First-principles data

hexagonal Mn3Sn (P63/mmc)
functional: DFT-PBE
largest spin moment on one atom: 1.670 μB
measured: ordered moment = 3 μB (for Mn, by neutron diffraction)

In2Ga2AlAs5 (R3m), (11-20) surface, 6.3 Å film
functional: HSEsol
ionization energy: 5.48 eV

tetragonal Ga2Zr3 (P4/mbm)
functional: PET-MAD-S 1.6 (machine-learned potential)
volume: 20.0 Å³ per atom
measured: volume = 19.94 Å³/atom (diffraction)

monoclinic ordered BeBr1.5Cl0.5 (Cm)
functional: r2SCAN+D3(BJ)
hole mass (harmonic mean over directions): 3.251 m_e
energy of mixing from BeCl2 and BeBr2 in the Ibam structure: 2.472 meV/atom

cubic C3GeSi4 (P-43m), N incorporated on the C sublattice (N(C)), 1 in every 12 substituted
functional: DFT-PBE
density of states within about 0.4 eV of the Fermi level: 0.072 states/eV per atom

tetragonal ordered ZnS0.8Te0.2(100) slab (I-4m2), film thickness 3.9 Å
functional: r2SCAN+D3(BJ)
remark: doubtful: it includes the strain energy of another functional's geometry
surface energy: 0.50 J/m²

monoclinic Nb5Ti2(110) slab (C2/m), film thickness 13.5 Å
functional: DFT-PBE
work function: 4.14 eV

Ga3AlP3As (P3m1), neutral Al-on-P antisite (next to 1 Al and 3 Ga), 32-atom cell, from the pure elements
functional: DFT (r2SCAN)
remark: doubtful
formation energy: 3.27 eV

monoclinic ordered Al0.8In0.2P0.6Sb0.4 (Cm)
functional: DFT-PBEsol
energy of mixing from In5P3Sb2 and Al5P3Sb2 in the Cm structure: 12.84 meV/atom

orthorhombic NbO5Ta (Pmc21)
functional: DFT (r2SCAN)
bulk modulus: 23 GPa

monoclinic ordered MoS0.75SeTe0.25 (Pm), neutral Mo vacancy (V(Mo)) (next to 3 S, 2 Se and 1 Te), calculated in a cell of 24 atoms
functional: HSE06@PBE
calculated widest gap near the Fermi level: 0.666 eV
calculated gap between filled and empty levels: 0.666 eV

BiOBr, sheet
functional: DFT (r2SCAN)
electron affinity: 4.75 eV

trigonal MoS8TaW2 (P3m1), neutral Ta self-interstitial (Ta(i)), vs. pure elements, 36 atoms/cell
functional: PBE+D3(BJ)
formation energy: 2.34 eV

orthorhombic GaIn2P3(100) slab (Imm2), film thickness 6.0 Å
functional: PBE+D3(BJ)
remark: doubtful: it includes the strain energy of another functional's geometry
surface energy: 0.93 J/m²

tetragonal CeOPRu (P4/nmm)
functional: DFT-PBE
volume: 16.2 Å³ per atom

orthorhombic antimony telluride (Pnma), nanosheet, 2-layer slab
functional: PBE+D3(BJ)
remark: doubtful
hole mass (harmonic mean over directions): 0.664 m_e

ordered Hf0.5Ti0.5Ge0.5Si1.5, (100)-oriented film, ca. 9 Å thick, in the ordered crystal's own setting, outermost Ge sites occupied by Pt
functional: DFT (r2SCAN)
density of states within about 0.2 eV of the Fermi level: 0.501 states/eV per atom

orthorhombic tantalum pentoxide(010) slab (Cmmm), film thickness 19.7 Å
functional: BLYP
electron affinity: 4.26 eV
measured: Ta2O5 (phase not stated): electron affinity = 3.3 eV

rhombohedral ordered Ga0.5Al0.5Sb0.25As0.75(11-20) slab (R3m), film thickness 6.2 Å
functional: DFT-PBE
electron affinity: 4.77 eV

hexagonal ordered Ti2In0.5Al0.5C (P-6m2)
functional: PBE+rVV10L
density of states within about 0.4 eV of the Fermi level: 0.364 states/eV per atom

monoclinic HfMoS4 (Pm)
functional: PBE+D3(BJ)
mean spacing of the layers: 5.858 Å

rhombohedral ordered Mg0.75Zn0.25O (R-3m), Al incorporated on the Zn sublattice (Al(Zn)), 16.7% Al-doped
functional: DFT (LDA)
lattice constant a: 2.968 Å
lattice constant c: 57.87 Å
mean distance from the doped site to its 6 nearest neighbours: 1.957 Å
change in volume per atom: 0.878 %

Zr3TiO8 (I-42m)
functional: DFT (LDA)
volume: 10.6 Å³ per atom

trigonal C3HfNbTa (P3m1), neutral H in an interstitial position (H(i)), calculated in a cell of 24 atoms
functional: DFT (r2SCAN)
largest shift of a host atom: 0.177 Å